DFT results

compound	symmetry	system	method	remark	average volume per atom [A^3/atom]	experiment
ordered Hg0.4Zn0.6S0.8Se0.2	R3m	-	PET-OMAD-S (machine-learned potential)	-	22.1	-
Co2 Fe5 Ni3	P2/m	under uniaxial strain of +1% in the [010] direction	GGA-PBEsol	-	10.8	-
Zn2Bi	P6/mmm	-	SevenNet-0 (machine-learned potential)	-	22.4	-
MgO (magnesium oxide)	Fm-3m	under uniaxial strain of +0.75% in the [110] direction	PBE+D3(BJ)	-	9.4	unstrained MgO (Fm-3m): volume = 9.34 Å³/atom (diffraction)
Co2 Fe3 Ni1	P4/mmm	-	PET-OMat-S (machine-learned potential)	-	11.5	-
1T-vanadium(II) chloride	-	-	LDA+U	not the ground state	20.7	-
C2 Hf1 Mo1 V1	R3m	-	GGA-PBE	-	12.2	-
Al1 Pb1 Rh4 Zr2	R-3m	-	PET-OMAD-S (machine-learned potential)	-	16.5	-
ScAlO3 (scandium aluminate)	R3	R3 site ordering, fraction of unlike pairs = 50%	GGA-PBEsol	-	10.1	ScAlO3 (Pnma): volume = 9.30 Å³/atom (diffraction)
Ca1 Mn1 S1 Se1	R3m	-	PET-OMat-S (machine-learned potential)	not the ground state	21.7	-
InGaN2	P-4m2	-	PET-OMAD-S (machine-learned potential)	-	13.3	-
Cs2 I6 Pb1 Sn1	P4/m	-3.6% isotropic strain within the (001) plane	PET-OMat-S (machine-learned potential)	-	47.2	-
Ga2 In1 N3	I-4m2	-	PET-OMat-S (machine-learned potential)	-	13.1	-
Cs2PtC2	P-3m1	-1.5% biaxial strain in the (10-10) plane	r²SCAN	-	28.9	unstrained Cs2PtC2 (P-3m1): volume = 28.71 Å³/atom (diffraction)
BC8 tin	-	under an applied pressure of 2.5 GPa	MACE-MPA-0 (machine-learned potential)	-	31.3	Sn (I41/amd) at ambient pressure: volume = 27.06 Å³/atom (298 K, diffraction)
Lu1 Rb1 S2	R-3m	-	PET-MAD-S 1.6 (machine-learned potential)	-	26.0	volume = 26.25 Å³/atom (293 K, diffraction)
InB3N3As	Pmm2	at 0.5 GPa	PBE+D3(BJ)	-	17.9	-
Co7 Mo3 Nb2 Ta1	R3m	-	GGA-PBEsol	-	12.7	-
C5 Ge3	P-43m	-	GGA-PBEsol	-	10.1	-
Ni2 Sn1	P6_3/mmc	-	r²SCAN	-	13.6	-
ordered GaTe0.5Se0.5	R3m	under uniaxial strain of +2.25% in the [1-100] direction	PET-OMat-S+D3(BJ) (machine-learned potential)	-	27.4	-
ordered GeSe0.75S0.25	Pm-3m	-	GGA-PBE	-	22.1	-
hexagonal rubidium arsenide	-	-	PBEsol+D3	-	40.5	-
Al1 As6 Ga3 In2	P3m1	-	GGA-PBEsol	-	24.5	-
ordered Sn0.5Ge0.5	F222	-1.2% isotropic strain within the (100) plane	GFN1-xTB (tight binding)	-	20.0	-
Pb1 Sn1 Y6	P4/mmm	-	LDA	-	26.2	-
ordered Na0.5Li0.5Ta0.5Nb0.5O3	R3	+3% isotropic strain within the (11-20) plane	PET-OMAD-S (machine-learned potential)	-	11.9	-
CdZn3Se2Te2	Pm	+1.2% biaxial strain in the (001) plane	Stillinger-Weber (force field)	-	27.1	-
Hf2 O8 Si1 W1	Pm	under an applied pressure of 4.5 GPa	PET-OMAD-S (machine-learned potential)	-	10.7	-
ordered In0.5Al1.5O3	R-3	-	GGA-PBE	-	9.8	-
Ca2In3As3	P4mm	-0.5% uniaxial strain along [110]	SevenNet-l3i5 (machine-learned potential)	-	25.9	-
Al1 In3 N6 Sc2	P2/m	-	r²SCAN	-	11.6	-